DFT results

We ran SevenNet-l3i5 (machine-learned potential) on intermetallic ZrPtCu2 (space group P4/mmm, #123) and found that its volume is 15.5 Å³/atom.
We ran r2SCAN+rVV10 on Bi4O4TeS (space group Cmmm) and found that its volume is 18.9 Å³/atom.
We ran HSE06 hybrid DFT on W3MoSi2C6 (space group P3m1) and found that its volume is 11.8 Å³/atom.
We ran r2SCAN meta-GGA on Cr4Ru (space group I4/m) (-2% biaxial strain in the (001) plane) and found that its volume is 11.5 Å³/atom.
When BaPdGe3 (barium palladium germanide) (space group I4mm, #107) (uniaxial [110] strain of -1%) is calculated with HISS, the volume is 21.4 Å³/atom.
When InGaS3 (indium gallium sulfide) (space group Cmc21, #36) (+1.5% (010) biaxial strain) is calculated with r2SCAN+D3(BJ), the volume is 22.7 Å³/atom.
We ran r2SCAN meta-GGA on Hf3ZrO8 (space group P-4m2) (-1.5% biaxial strain in the (100) plane) and found that its volume is 10.9 Å³/atom.
We ran DFT (PBEsol) on open-framework Si (Si24) (space group Cmcm, #63) and found that its volume is 21.6 Å³/atom. As measured, Si (Fd-3m) has a volume of 20.02 Å³/atom (298 K, diffraction).
When ZnHgTe2 (space group P3m1) (+3% biaxial strain in the (11-20) plane) is calculated with DFT (PBEsol), the volume is 32.2 Å³/atom.
When ScInAlN3 (space group P3m1) is calculated with DFT-LDA, the volume is 10.4 Å³/atom.
We ran AM05 on KSrCO3F (space group P-6m2, #187) (-2% (0001) biaxial strain) and found that its volume is 15.7 Å³/atom. Measurements on unstrained KSrCO3F (P-6m2) find a volume of 16.07 Å³/atom (293 K, diffraction).
We ran DFT (PBEsol) on ScInTe2 (scandium indium telluride) (space group R-3m, #166) and found that its volume is 29.0 Å³/atom.
When intermetallic CaMg2Cu2 (space group I4/mmm, #139) is calculated with MACE-MPA-0 (machine-learned potential), the volume is 21.0 Å³/atom.
When alpha-ThSi2-type LaGe2 (space group I41/amd) is calculated with r2SCAN meta-GGA, the volume is 24.1 Å³/atom.
When ZrOHI (space group R-3m, #166) (P = 8 GPa) is calculated with DFT-LDA, the volume is 13.7 Å³/atom.
We ran PET-OMAD-S (machine-learned potential) on hexagonal-diamond Ge (space group P63/mmc, #194) (starting from the lonsdaleite prototype) and found that its volume is 22.8 Å³/atom. In experiments on Ge (Fd-3m), the volume is 22.63 Å³/atom (diffraction).
When AgAu2PSe4 (space group I222, #23) (P = 1.5 GPa) is calculated with r2SCAN meta-GGA, the volume is 23.7 Å³/atom.
We ran DFT-LDA on intermetallic Pd2CuGa (space group P4/mmm, #123) and found that its volume is 13.1 Å³/atom.
We ran PET-OMat-S (machine-learned potential) on TaMoPd10 (space group C2/m) and found that its volume is 15.4 Å³/atom.
When Zn3CdIn2P2N8 (space group P1, #1) is calculated with r2SCAN+SOC, the volume is 12.0 Å³/atom.
We ran PET-MAD-S 1.6+D3(BJ) (machine-learned potential) on Fr2CdH4 (space group I4/mmm) (remark: doubtful: it relaxed to a cell whose proportions differ from the given one's by over 8%) and found that its volume is 23.8 Å³/atom.
We ran rSCAN on NiAs-type PtSn and found that its volume is 20.3 Å³/atom. In experiments on it, the volume is 19.81 Å³/atom (diffraction).
We ran r2SCAN meta-GGA on CaMgZnAl (space group F-43m) (at 3 GPa) and found that its volume is 19.9 Å³/atom.
When Au2CdGeTe4 (space group I-42m, #121) is calculated with PET-MAD-S 1.6 (machine-learned potential), the volume is 31.6 Å³/atom.